Simulation summary

At the DFT-HSE06 level, a V_As^{0} center (next to 1 B) in Al2BAs3 (Imm2, #44) (periodic cell with 30 atoms) shows a calculated widest gap in the density of states around EF of 1.095 eV and a calculated energy gap between occupied and unoccupied states of 0.000 eV.
At the DFT-r2SCAN level, a V_S^{0} center (next to 4 Ca and 2 Sr) in Sr4CaS5 (I4/mmm, #139) (periodic cell with 30 atoms) shows an average nearest-neighbor outward relaxation at the defect site of 0.002 angstrom and a largest displacement magnitude among host-lattice atoms of 0.083 angstrom.
According to DFT-r2SCAN, SrSnZnSb2 (Cmc2_1, #36) has a V/N of 29.9 Å³ per atom.
According to DFT-r2SCAN, a Bi_Sc center in ScTe (P6_3/mmc, #194) (substitution level 1/16) has a substitution energy of 3.78 eV.
At the DFT-HSE06 level, a S_Te^{0} center (site 3 of 3) in Pb6STe5 (P-1, #2) (supercell size: 24 atoms, reference: pure elements) (remark: doubtful: it includes the strain energy of another functional's geometry) shows a ΔEf of 0.05 eV.
According to DFT-HSE06, a Ga_Mg center (site 3 of 3) in Mg4STe3 (Pmn2_1, #31) (substitution level 1/16) has a calculated widest gap in the density of states around EF of 1.719 eV, a calculated energy gap between occupied and unoccupied states of 0.432 eV, a net spin magnetization integrated over the cell of 1 μ_B and a maximum spin magnetic moment on a single atom of 0.246 μ_B.
According to r2SCAN+SOC, the (100) surface of Ta4Ga2N (Pbam) (3.6 Å film) has an E_vac − EF of 4.28 eV.
In experiments on bulk PbSbO2I (alloy, I4/mmm), the band gap is 2.48 eV (UV/Vis diffuse reflectance). At the DFT-r2SCAN level, the (100) surface plane of PbSbO2I (Cmcm, #63) (thickness t = 11.5 Å) shows a calculated band gap of 1.75 eV.